Simulation summary

Calculations on ZrSi2N4 in Pm (-1% uniaxial strain along [100]) with GGA-PBE yield an average volume per atom of 12.4 Å³ per atom.
With GGA-PBE, we obtain for orthorhombic ordered Ge0.5Si0.5O2 in Cmmm (uniaxial strain ε = -1.2% along [100]) an average volume per atom of 8.8 Å³ per atom.
Calculations on trigonal AlGaInP3 in P3m1 with PBE+D3 yield an average volume per atom of 22.2 Å³ per atom.
With LDA, we obtain for tiemannite (mercuric selenide) ((111) in-plane biaxial strain of +2.4%) an average volume per atom of 28.9 Å³ per atom. In the lab, unstrained HgSe (F-43m) shows a volume of 28.15 Å³/atom (diffraction).
With GGA-PBEsol, we obtain for cubic Co4MoTi in F-43m an average volume per atom of 11.6 Å³ per atom.
With GGA-PBEsol, we obtain for MnP-type nickel germanide an average volume per atom of 13.1 Å³ per atom. As measured, it has a volume of 13.40 Å³/atom (diffraction).
With SevenNet-l3i5 (machine-learned potential), we obtain for tetragonal Cl6Cs2GaLi in P4/mmm an average volume per atom of 28.9 Å³ per atom.
With Stillinger-Weber (force field), we obtain for tetragonal ordered Cd0.5Zn0.5S in P-4m2 ((001) in-plane biaxial strain of +1.5%) an average volume per atom of 22.5 Å³ per atom.
With GGA-PBEsol, we obtain for Ag2InSn in P3m1 (+2% biaxial strain in the (0001) plane) an average volume per atom of 21.3 Å³ per atom.
Calculations on monoclinic AsBi4IO4 in C2/m (uniaxial strain ε = +2.25% along [100]) with GGA-PBEsol yield an average volume per atom of 19.8 Å³ per atom.
Calculations on orthorhombic Hf2KO6Sc in Amm2 (at 10 gigapascals) with GGA-PBE yield an average volume per atom of 13.1 Å³ per atom.
Calculations on orthorhombic CN3Ti4 in Cmmm (uniaxial strain ε = +1.2% along [001]) with GGA-PBE yield an average volume per atom of 9.8 Å³ per atom.
With PET-MAD-S 1.6 (machine-learned potential), we obtain for PbSi2N4 in Pm an average volume per atom of 12.3 Å³ per atom.
With GGA-PBE, we obtain for orthorhombic FeRu in Cmmm (at 12 gigapascals) an average volume per atom of 12.5 Å³ per atom.
With PET-OMat-S (machine-learned potential), we obtain for Ru2Co3Cu5 in P-6m2 (+1% biaxial strain in the (10-10) plane) an average volume per atom of 12.2 Å³ per atom.
Calculations on vacancy-ordered double perovskite cesium tin(IV) chloride with GGA-PBE yield an average volume per atom of 34.4 Å³ per atom. In experiments on it, the volume is 30.77 Å³/atom (diffraction).
Calculations on LiNiO6Br in P312 with GGA-PBE yield an average volume per atom of 10.7 Å³ per atom.
Calculations on rhombohedral GaO3Sc in R3c with GGA-PBE yield an average volume per atom of 11.0 Å³ per atom.
With LDA, we obtain for cubic AgLi2Sn in Fm-3m an average volume per atom of 15.6 Å³ per atom. Measurements on it find a volume of 17.68 Å³/atom (diffraction).
With GGA-PBE, we obtain for marcasite iron ditelluride in Pnnm an average volume per atom of 21.2 Å³ per atom. Experiment gives it a volume of 21.44 Å³/atom (diffraction).
With GGA-PBE, we obtain for trigonal CMo2N2Nb in P3m1 an average volume per atom of 10.6 Å³ per atom.
With PET-MAD-S 1.6 (machine-learned potential), we obtain for monoclinic Al3As8B5 in Cm ((010) in-plane biaxial strain of +2%) an average volume per atom of 17.9 Å³ per atom.
With PET-MAD-S 1.6+D3(BJ) (machine-learned potential), we obtain for double perovskite BYNO an average volume per atom of 15.0 Å³ per atom. When it is measured, the volume is 14.99 Å³/atom (diffraction).
Calculations on tetragonal ordered Ge0.25Si0.75O2 in P-4 ((001) in-plane biaxial strain of +0.5%) with GGA-PBEsol yield an average volume per atom of 15.3 Å³ per atom.
With PET-OMAD-S (machine-learned potential), we obtain for orthorhombic NbSi6Ta2 in C222 ((001) in-plane biaxial strain of +0.8%) an average volume per atom of 14.5 Å³ per atom.
With SevenNet-0 (machine-learned potential), we obtain for monoclinic Cu2InO4Sc in C2/m an average volume per atom of 13.7 Å³ per atom.
Calculations on 1T-niobium ditelluride in P-3m1 with PBE+D3(BJ) yield an average volume per atom of 25.0 Å³ per atom. As measured, NbTe2 (C2/m) has a volume of 26.20 Å³/atom (diffraction).
With r²SCAN, we obtain for KSrZrNbO6 in P4/nmm (+2.25% biaxial strain in the (001) plane) an average volume per atom of 14.1 Å³ per atom.
With PW91, we obtain for MgPdF4 in Cmmm an average volume per atom of 13.0 Å³ per atom.
With PET-OMat-S (machine-learned potential), we obtain for tetragonal NbO6Sr2Zr in P4/mmm an average volume per atom of 14.1 Å³ per atom.
Calculations on rhombohedral ordered Ga0.2Al0.8N in R3m with GGA-PBE yield an average volume per atom of 10.9 Å³ per atom.
Calculations on tetragonal BScSe3 in I-4m2 ((001) in-plane biaxial strain of +3%) with GGA-PBE yield an average volume per atom of 21.6 Å³ per atom.